Computed values

crystal	symmetry	measured	functional	result
tetragonal Rh<sub>2</sub>CoSn	I4/mmm	-	phonons alone in PBEsol, with the spins held in order, at 300 K	phonon-limited resistivity at 300 K 9.98 μΩ cm; phonon-limited mean free path of electrons at 300 K 15.0 nm
CaCu5-type ThFe<sub>5</sub>	-	-	phonons alone in PBEsol, with the spins held in order, at 300 K	phonon-limited resistivity at 300 K 29.84 μΩ cm; phonon-limited mean free path of electrons at 300 K 3.9 nm
ThFe2	Fd-3m	-	phonons alone in PBEsol, with the spins held in order, at 300 K	phonon-limited resistivity at 300 K 54.19 μΩ cm; phonon-limited mean free path of electrons at 300 K 3.9 nm
Cu3Au-type Mn<sub>3</sub>Pt	-	resistivity 65 μΩ cm (cubic L1_2, single crystal, 300 K, electrical transport)	phonons alone in PBEsol, with the spins held in order, at 300 K	phonon-limited resistivity at 300 K 16.03 μΩ cm; phonon-limited mean free path of electrons at 300 K 8.5 nm
full-Heusler Co<sub>2</sub>FeAl	-	-	phonons alone in PBEsol, with the spins held in order, at 300 K	phonon-limited resistivity at 300 K 5.35 μΩ cm
L21 TiMnCo<sub>2</sub>	-	-	phonons alone in PBEsol, with the spins held in order, at 300 K	phonon-limited resistivity at 300 K 13.96 μΩ cm; phonon-limited mean free path of electrons at 300 K 18.2 nm
cubic Fe<sub>3</sub>PtN	Pm-3m	-	phonons alone in PBEsol, with the spins held in order, at 300 K	phonon-limited resistivity at 300 K 23.37 μΩ cm; phonon-limited mean free path of electrons at 300 K 8.3 nm
hexagonal Mn<sub>2</sub>BiSb	P-6m2	-	phonons alone in PBEsol, with the spins held in order, at 300 K	phonon-limited resistivity at 300 K 17.84 μΩ cm; phonon-limited mean free path of electrons at 300 K 8.4 nm